* Rb₂TeI₆ (No. 225): r²SCANh theoretical electronic band gap 1.94 eV; vs experiment: Rb2TeI6 (P4/mnc): optical gap 1.43 eV (optical)
* CrSb₂ (No. 58): r²SCAN, corrected for spin-orbit coupling enthalpy of formation -0.08 eV/atom